DFT results

crystal & symmetry & case & functional & remark & result & experiment \\
\hline
MnAl₂Si & P6₃/mmc & - & r²SCAN+DMFT at 600 K with a fixed double counting, paramagnetic & - & band gap of the paramagnetic state from DMFT 0.0 eV; m*/m_DFT from DMFT 1.24; electronic specific heat coefficient γ per formula unit from dynamical mean-field theory 4.7 mJ/(mol K²); max. local √⟨m_z²⟩ (DMFT) 1.78 μ_B; long-time μ_loc (DMFT) 0.20 μ_B & - \\
Ti₃NbAl₂C₂ & P3m1 & - & r²SCAN+DMFT at 600 K with a fixed double counting, paramagnetic & - & band gap of the paramagnetic state from DMFT 0.0 eV; m*/m_DFT from DMFT 1.10; electronic specific heat coefficient γ per formula unit from dynamical mean-field theory 6.0 mJ/(mol K²); max. local √⟨m_z²⟩ (DMFT) 1.69 μ_B; max. long-lived local moment mz (DMFT, PM phase) 0.10 μ_B & - \\
ZrTi₂Ga₄ & I4/mmm & - & PBEsol+DMFT at 600 K with a fixed double counting, paramagnetic & - & band gap of the paramagnetic state from DMFT 0.0 eV; m*/m_DFT from DMFT 1.20; electronic specific heat coefficient γ per formula unit from dynamical mean-field theory 14.3 mJ/(mol K²); max. local √⟨m_z²⟩ (DMFT) 1.65 μ_B; max. long-lived local moment mz (DMFT, PM phase) 0.30 μ_B & - \\
Ti5TaOs4 & R-3m & double counting: fixed, bands: r2scan, kelvin: 600 & r²SCAN+DMFT at 600 K with a fixed double counting, paramagnetic & - & band gap of the paramagnetic state from DMFT 0.0 eV; m*/m_DFT from DMFT 1.05; electronic specific heat coefficient γ per formula unit from dynamical mean-field theory 14.0 mJ/(mol K²); long-time μ_loc (DMFT) 0.06 μ_B; instantaneous local moment (DFT+DMFT) 1.561 μ_B & - \\
BaCr₂As₂ & I4/mmm & - & r²SCAN+DMFT at 600 K with a fixed double counting, paramagnetic & - & band gap of the paramagnetic state from DMFT 0.0 eV; instantaneous local moment (DFT+DMFT) 3.665 μ_B & band gap 0 eV (ThCr2Si2 type tetragonal, metallic, no gap) \\
Y₆Ir₅ & Immm & - & r²SCAN+DMFT at 600 K with a fixed double counting, paramagnetic & - & band gap of the paramagnetic state from DMFT 0.0 eV; m*/m_DFT from DMFT 1.03; instantaneous local moment (DFT+DMFT) 1.258 μ_B; long-time μ_loc (DMFT) 0.04 μ_B & - \\
ScMn6AlGe5 & P-6m2 & double counting: fixed, kelvin: 600 & r²SCAN+DMFT at 600 K with a fixed double counting, paramagnetic & - & band gap of the paramagnetic state from DMFT 0.0 eV & - \\
Co₉Ge₄B₂ & I4̄2m & - & r²SCAN+DMFT at 600 K with a fixed double counting, paramagnetic & - & band gap of the paramagnetic state from DMFT 0.0 eV; m*/m_DFT from DMFT 1.49; max. local √⟨m_z²⟩ (DMFT) 1.40 μ_B; max. long-lived local moment mz (DMFT, PM phase) 0.26 μ_B & - \\
Ti₄GaC₂ & Cmcm & - & r²SCAN+DMFT at 600 K with a fixed double counting, paramagnetic & - & band gap of the paramagnetic state from DMFT 0.0 eV; m*/m_DFT from DMFT 1.14; electronic specific heat coefficient γ per formula unit from dynamical mean-field theory 9.6 mJ/(mol K²); max. local √⟨m_z²⟩ (DMFT) 1.55 μ_B; max. long-lived local moment mz (DMFT, PM phase) 0.11 μ_B & - \\
TiTa₈ & I4/mmm & - & PBEsol+DMFT at 600 K with a fixed double counting, paramagnetic & - & band gap of the paramagnetic state from DMFT 0.0 eV; m*/m_DFT from DMFT 1.04; electronic specific heat coefficient γ per formula unit from dynamical mean-field theory 34.2 mJ/(mol K²); max. local √⟨m_z²⟩ (DMFT) 1.63 μ_B; max. long-lived local moment mz (DMFT, PM phase) 0.26 μ_B & - \\
ZrTiSi₂ & Pmc2₁ & double counting: fixed, bands: r2scan, kelvin: 600 & r²SCAN+DMFT at 600 K with a fixed double counting, paramagnetic & - & band gap of the paramagnetic state from DMFT 0.0 eV; m*/m_DFT from DMFT 1.09; electronic specific heat coefficient γ per formula unit from dynamical mean-field theory 2.7 mJ/(mol K²); max. long-lived local moment mz (DMFT, PM phase) 0.00 μ_B; max. local √⟨m_z²⟩ (DMFT) 1.60 μ_B & - \\
Ti₄TaRe & P4/mmm & - & PBEsol+DMFT at 600 K with a fixed double counting, paramagnetic & - & band gap of the paramagnetic state from DMFT 0.0 eV; m*/m_DFT from DMFT 1.20; electronic specific heat coefficient γ per formula unit from dynamical mean-field theory 29.3 mJ/(mol K²); instantaneous local moment (DFT+DMFT) 1.664 μ_B; long-time μ_loc (DMFT) 0.30 μ_B & - \\
Fe₃Co₄Ga & P4/mmm & - & r²SCAN+DMFT at 600 K with a fixed double counting, paramagnetic & - & band gap of the paramagnetic state from DMFT 0.0 eV; max. local √⟨m_z²⟩ (DMFT) 2.72 μ_B; max. long-lived local moment mz (DMFT, PM phase) 2.48 μ_B & - \\
bilayer Ruddlesden-Popper Sr₃Mo₂O₇ & - & j: 0.0, double counting: following, bands: r2scan, kelvin: 600 & r²SCAN+DMFT at 600 K with J = 0 eV, paramagnetic & - & band gap of the paramagnetic state from DMFT 0.0 eV; m*/m_DFT from DMFT 1.35; electronic specific heat coefficient γ per formula unit from dynamical mean-field theory 25.3 mJ/(mol K²); max. long-lived local moment mz (DMFT, PM phase) 0.26 μ_B; max. local √⟨m_z²⟩ (DMFT) 1.532 μ_B & - \\
Fe2Co2Al & R-3m & - & r²SCAN+DMFT at 600 K with a fixed double counting, paramagnetic & - & band gap of the paramagnetic state from DMFT 0.0 eV; max. local √⟨m_z²⟩ (DMFT) 2.46 μ_B; long-time μ_loc (DMFT) 2.07 μ_B & - \\
Zr₂Mn₃Ni & R3̄m & - & PBEsol+DMFT at 600 K with a fixed double counting, paramagnetic & - & band gap of the paramagnetic state from DMFT 0.0 eV; max. local √⟨m_z²⟩ (DMFT) 2.90 μ_B; max. long-lived local moment mz (DMFT, PM phase) 2.27 μ_B & - \\
Mn3SnC & Pm-3m & - & PBEsol+DMFT at 600 K with a fixed double counting, paramagnetic & - & band gap of the paramagnetic state from DMFT 0.0 eV; max. local √⟨m_z²⟩ (DMFT) 3.09 μ_B; max. long-lived local moment mz (DMFT, PM phase) 2.70 μ_B & - \\
Li2RuO3 & C2/m & u: 5.0, double counting: following, bands: r2scan, kelvin: 600 & r²SCAN+DMFT at 600 K with U = 5 eV, paramagnetic & - & band gap of the paramagnetic state from DMFT 0.0 eV; max. long-lived local moment mz (DMFT, PM phase) 1.40 μ_B; max. local √⟨m_z²⟩ (DMFT) 1.92 μ_B & Li2RuO3 (monoclinic dimerized honeycomb (valence bond crystal), P21/m): band gap 0.11 eV (single crystal, 300 K, infrared reflectance with Tauc-Lorentz fit) \\
MnGaSi & P4/nmm & double counting: fixed, bands: pbesol, kelvin: 600 & PBEsol+DMFT at 600 K with a fixed double counting, paramagnetic & - & band gap of the paramagnetic state from DMFT 0.0 eV; max. long-lived local moment mz (DMFT, PM phase) 1.80 μ_B; max. local √⟨m_z²⟩ (DMFT) 2.51 μ_B & - \\
Nb2S & C2/m & - & PBEsol+DMFT at 600 K with a fixed double counting, paramagnetic & - & band gap of the paramagnetic state from DMFT 0.0 eV; m*/m_DFT from DMFT 1.11; electronic specific heat coefficient γ per formula unit from dynamical mean-field theory 5.3 mJ/(mol K²); instantaneous local moment (DFT+DMFT) 1.713 μ_B; long-time μ_loc (DMFT) 0.10 μ_B & - \\
VNi15Al4 & P4/mmm & - & PBEsol+DMFT at 600 K with a fixed double counting, paramagnetic & - & band gap of the paramagnetic state from DMFT 0.0 eV; m*/m_DFT from DMFT 1.57; electronic specific heat coefficient γ per formula unit from dynamical mean-field theory 69.8 mJ/(mol K²); max. local √⟨m_z²⟩ (DMFT) 1.86 μ_B; max. long-lived local moment mz (DMFT, PM phase) 0.15 μ_B & - \\
half-Heusler MnNiSb & F-43m & double counting: fixed, kelvin: 600 & r²SCAN+DMFT at 600 K with a fixed double counting, paramagnetic & - & band gap of the paramagnetic state from DMFT 0.0 eV; max. long-lived local moment mz (DMFT, PM phase) 3.73 μ_B; max. local √⟨m_z²⟩ (DMFT) 3.86 μ_B & MnNiSb (C1_b half-Heusler, F-43m): band gap 0 eV (metallic, no gap) \\
Hf₆NiBi₂ & P6̄2m & - & r²SCAN+DMFT at 600 K with a fixed double counting, paramagnetic & - & band gap of the paramagnetic state from DMFT 0.0 eV; m*/m_DFT from DMFT 1.02; electronic specific heat coefficient γ per formula unit from dynamical mean-field theory 12.0 mJ/(mol K²); max. local √⟨m_z²⟩ (DMFT) 1.05 μ_B; max. long-lived local moment mz (DMFT, PM phase) 0.03 μ_B & - \\
ZrFe₅Si₃ & P6₃/m & double counting: fixed, bands: pbesol, kelvin: 600 & PBEsol+DMFT at 600 K with a fixed double counting, paramagnetic & - & band gap of the paramagnetic state from DMFT 0.0 eV; max. long-lived local moment mz (DMFT, PM phase) 1.83 μ_B; max. local √⟨m_z²⟩ (DMFT) 2.34 μ_B & - \\
ZrMnFe & Amm2 & - & PBEsol+DMFT at 600 K with a fixed double counting, paramagnetic & - & band gap of the paramagnetic state from DMFT 0.0 eV; m*/m_DFT from DMFT 2.65; electronic specific heat coefficient γ per formula unit from dynamical mean-field theory 43.4 mJ/(mol K²); max. local √⟨m_z²⟩ (DMFT) 2.72 μ_B; max. long-lived local moment mz (DMFT, PM phase) 1.93 μ_B & - \\
pyrochlore Er₂V₂O₇ & - & j: 0.1, double counting: following, bands: pbesol, kelvin: 600 & PBEsol+DMFT at 600 K with J = 0.1 eV, paramagnetic & 4f levels left out; 4f moments left out & band gap of the paramagnetic state from DMFT 0.8 eV; max. long-lived local moment mz (DMFT, PM phase) 0.90 μ_B; max. local √⟨m_z²⟩ (DMFT) 1.45 μ_B & - \\
Ti3GaAl2 & P4/mmm & double counting: fixed, bands: pbesol, kelvin: 600 & PBEsol+DMFT at 600 K with a fixed double counting, paramagnetic & - & band gap of the paramagnetic state from DMFT 0.0 eV; m*/m_DFT from DMFT 1.33; electronic specific heat coefficient γ per formula unit from dynamical mean-field theory 15.4 mJ/(mol K²); long-time μ_loc (DMFT) 0.33 μ_B; instantaneous local moment (DFT+DMFT) 1.664 μ_B & - \\
KMn₃S₆ & P3̄m1 & - & r²SCAN+DMFT at 600 K with a fixed double counting, paramagnetic & - & band gap of the paramagnetic state from DMFT 0.0 eV; max. local √⟨m_z²⟩ (DMFT) 3.15 μ_B & - \\
Mn₃Co₃Ga₂ & R3m & j: 0.9, double counting: fixed, bands: r2scan, kelvin: 600 & r²SCAN+DMFT at 600 K with J = 0.9 eV and a fixed double counting, paramagnetic & - & band gap of the paramagnetic state from DMFT 0.0 eV; max. long-lived local moment mz (DMFT, PM phase) 3.53 μ_B; max. local √⟨m_z²⟩ (DMFT) 3.70 μ_B & - \\
Ti₅N₂ & C2/c & - & PBEsol+DMFT at 600 K with a fixed double counting, paramagnetic & - & band gap of the paramagnetic state from DMFT 0.0 eV; m*/m_DFT from DMFT 1.20; electronic specific heat coefficient γ per formula unit from dynamical mean-field theory 11.7 mJ/(mol K²); max. local √⟨m_z²⟩ (DMFT) 1.60 μ_B; max. long-lived local moment mz (DMFT, PM phase) 0.14 μ_B & - \\
LaMn₆Ge₆ & Cmmm & - & r²SCAN+DMFT at 600 K with a fixed double counting, paramagnetic & - & band gap of the paramagnetic state from DMFT 0.0 eV; max. local √⟨m_z²⟩ (DMFT) 3.14 μ_B; max. long-lived local moment mz (DMFT, PM phase) 2.75 μ_B & - \\
Sc3NiGe2 & Pnma & - & PBEsol+DMFT at 600 K with a fixed double counting, paramagnetic & - & band gap of the paramagnetic state from DMFT 0.0 eV; m*/m_DFT from DMFT 1.03; electronic specific heat coefficient γ per formula unit from dynamical mean-field theory 7.7 mJ/(mol K²); max. local √⟨m_z²⟩ (DMFT) 1.00 μ_B; max. long-lived local moment mz (DMFT, PM phase) 0.04 μ_B & - \\